CuSiSO2 in Pmc21, at 4 GPa | r2SCAN+rVV10 | lowest optical phonon at the zone centre (negative if imaginary): 75.71 cm⁻¹
GaAl4N2As3 in I-4m2 | PET-OMAD-S (machine-learned potential) | volume: 17 Å³/atom
LaY3Pd4O10 in Pm, (001) biaxial strain, ε = -1.2% | DFT (PBEsol) | energy relative to the unstrained cell: 2.875 meV/atom | mean in-plane stress, positive in tension: -3.089 GPa
HgIn2Se4 in P-42m | revTPSS | volume: 29 Å³/atom [experiment: HgIn2Se4 (I-4): volume = 28.00 Å³/atom (diffraction)]
Ga3Al2N4P in R3m, +1% biaxial strain in the (10-10) plane, other dimensions held | HSE06 hybrid DFT | density of states within about 0.2 eV of the Fermi level: 0.046 states/eV per atom | energy relative to the unstrained cell: 3.165 meV/atom | mean in-plane stress, positive in tension: 3.904 GPa
LiBa2AgP2 in P-6m2 | DFT (PBEsol) | formation energy: -0.9 eV/atom
Te4AsP3I4 in P3m1 | LDA+SOC (remark: doubtful: it includes the strain energy of another functional's geometry) | formation energy: -0.2 eV/atom
Sr2AuP in R-3m | AM05 (remark: doubtful: it includes the strain energy of another functional's geometry) | energy relative to the Fm-3m structure: 40.46 meV/atom
CdInSbSe in R3m | DFT (PBEsol) (remark: without LO-TO splitting) | highest zone-center phonon: 186 cm-1
Bi4O2S2TeSe in Cm | rVV10 | bulk modulus: 29 GPa
Ti3AsN2 in P63/mmc | r2SCAN meta-GGA | resistivity from phonons at 300 K (in the basal plane): 50.98 μΩ cm | resistivity from phonons at 300 K (along c): 36.38 μΩ cm | electron-phonon coupling constant λ: 0.896 | electrons' mean free path at 300 K: 2.571 nm
Mg2CdZnO4 in P3m1 | DFT (PBEsol) | hole mass (harmonic mean over directions): 1.051 m_e | shear modulus (Hill average): 34.41 GPa | Young's modulus (Hill average): 94.10 GPa | elastic constant C11: 163.9 GPa | elastic constant C12: 93.54 GPa
Be2Si2Bi3Sb in C2 | r2SCAN+D3(BJ) | calculated smallest direct gap: 0.797 eV
MgCaTe2 in P4/mmm | DFT-LDA | volume: 28 Å³/atom
Mg2SSe in R-3m | HSE06+BSE | refractive index at 589 nm with excitons: 2.646
In4BP5 in I-4m2 | DFT (PBEsol) | elastic Debye temperature: 320.8 K
Cs4TlBr5 in I4, (001) biaxial strain, ε = -0.5% | DFT (PBEsol) | lowest optical phonon at the zone centre (negative if imaginary): 27.52 cm⁻¹ | mean electronic relative permittivity: 2.999 | long-wavelength refractive index (mean over directions): 1.732 | birefringence (extraordinary less ordinary index): -0.011
NiPt5Fe2 in I4/mmm | r2SCAN+rVV10 | formation energy: -0.3 eV/atom
CdSiP2 in I-42d, at 2 GPa | r2SCAN meta-GGA | lattice constant a: 5.654 Å | lattice constant c: 10.38 Å | density: 4.053 g/cm³ | mean distance to the nearest neighbour: 2.315 Å | shortest distance from Si to its first shell of neighbours: 2.237 Å | longest distance from Si to its first shell of neighbours: 2.237 Å [experiment: CdSiP2 (chalcopyrite, I-42d) at ambient pressure: density = 4 g/cm³; CdSiP2 (tetragonal, I-42d) at ambient pressure: a = 5.678, c = 10.423 Å]
Ca2PtAu in P4/mmm | r2SCAN meta-GGA | resistivity times mean free path, ρλ (along c): 14.47 10⁻¹⁶ Ω m²
ZrSn2S5Se in P3m1 | HSE06+D3(BJ) | electron effective mass: 0.60 m_e
Nb6V4CrFe in C2/m | DFT (PBEsol) | density: 8.123 g/cm³ | mean distance to the nearest neighbour: 2.659 Å | lattice constant b: 6.175 Å | β of the conventional cell: 108.1 ° | mean distance from Cr to its 8 nearest neighbours: 2.660 Å | mean distance from Fe to its 8 nearest neighbours: 2.660 Å
ZnTi in P-6m2 | r2SCAN meta-GGA | density: 5.885 g/cm³ | mean distance to the nearest neighbour: 2.757 Å | lattice constant a: 2.877 Å | lattice constant c: 13.38 Å | mean distance from the Zn site to its 12 nearest neighbours: 2.805 Å
VTi2SiC4 in P3m1, uniaxial strain ∥ [11-20]: -1% | HSE06 hybrid DFT | volume: 12 Å³/atom
Ba2PbV6O18 in C222 | DFT (PBEsol) (remark: doubtful: the cell and its end members may not have kept one structure) | energy of mixing from BaV2O6 and PbV2O6 in the C222 structure: 4.978 meV/atom
Mn2CdHgS3Se in Pm | MACE-MPA-0 (machine-learned potential) (remark: not the ground state) | formation energy: -0.5 eV/atom
Ge3SiO8 in P2/m | r2SCAN meta-GGA (remark: without LO-TO splitting) | highest zone-center phonon: 893 cm-1
PtNiGe2Si2 in R-3m, uniaxial strain ∥ [0001]: +1.2% | MACE-MPA-0 (machine-learned potential) | lowest optical phonon at the zone centre (negative if imaginary): 32.52 cm⁻¹
MgHgZnS3 in Imm2 | r2SCAN meta-GGA | hole mass (harmonic mean over directions): 0.471 m_e
V2Fe3Al in P4/mmm | WC | density of states within about 0.2 eV of the Fermi level: 0.778 states/eV per atom | spin polarisation near the Fermi level: 60.28 % | largest spin moment on one atom: 1.127 μB
Y2RuSi in Amm2 | r2SCAN meta-GGA | density: 5.816 g/cm³ | mean distance to the nearest neighbour: 2.694 Å | lattice constant a: 3.796 Å | lattice constant b: 4.259 Å | lattice constant c: 10.84 Å | mean distance from the Ru site to its 2 nearest neighbours: 2.434 Å
Al2GaAs3 in R3 | MACE-MPA-0 (machine-learned potential) | highest zone-centre vibration of the computed cell: 326.4 cm⁻¹